Within rev-vdW-DF2, alpha-Gd is found to have a volume of 31.6 A^3/atom. In experiments on Gd (P63/mmc), the volume is 33.10 Å³/atom (diffraction). Within PET-OMATPES (a learned potential that was trained on r²SCAN), at its own relaxed structure and not DFT's, OsO4 [C2/c] is found to have a volume of 16.0 A^3/atom. As measured, OsO4 (C2) has a volume of 16.43 Å³/atom (diffraction). Within DFT-HSE06, orthorhombic Bi2WO6 [Pca21] is found to have a volume of 14.1 A^3/atom. When Bi2WO6 (Pca21) is measured, the volume is 13.55 Å³/atom (diffraction). rock-salt AgCl [Fm-3m] was studied in optB88-vdW, where its volume equals 21.6 A^3/atom. Measurements on it find a volume of 21.33 Å³/atom (diffraction). Within PET-MAD (a learned potential that was trained on r²SCAN), at its own relaxed structure and not DFT's, zinc blende AlAs [F-43m] is found to have a volume of 22.9 A^3/atom. In the lab, it shows a volume of 22.67 Å³/atom (diffraction). L12 FePd3 was studied in r²SCAN+D3, where its volume equals 14.2 A^3/atom. TlAsSe2 [P21/c] was studied in HSE06+D3, where its volume equals 25.9 A^3/atom. Experimentally, TlAsSe2 (P21/c) has a volume of 27.29 Å³/atom (293 K, diffraction). Ru2VSi [Fm-3m] was studied in optB88-vdW, where its volume equals 13.1 A^3/atom. nickelphosphide (Ni3P) was studied in r²SCAN+D4, where its volume equals 10.5 A^3/atom. When it is measured, the volume is 10.98 Å³/atom (diffraction). Within PBE+D3, Rb2AgVS4 [Fddd] is found to have a volume of 27.3 A^3/atom. Experimentally, Rb2AgVS4 (Fddd) has a volume of 28.16 Å³/atom (diffraction). beta-Cs2SO4 was studied in LAK, where its volume equals 20.1 A^3/atom. In the lab, it shows a volume of 20.13 Å³/atom (diffraction). HgCr2Se4 [Fd-3m] was studied in PBE+U, where its volume equals 23.7 A^3/atom. Within DFT-PBE, 1T-ZrS2 is found to have a volume of 26.5 A^3/atom. FeGe2 [I4/mcm] was studied in DFT (LDA), where its volume equals 13.3 A^3/atom. Within vdW-DF-cx, TaCl5 [C2/m] is found to have a volume of 27.6 A^3/atom. As measured, it has a volume of 26.38 Å³/atom (193 K, diffraction). Lu5Si3 [P63/mcm] was studied in BEEF-vdW, where its volume equals 22.5 A^3/atom. In the lab, Lu5Si3 (P63/mcm) shows a volume of 22.35 Å³/atom (diffraction).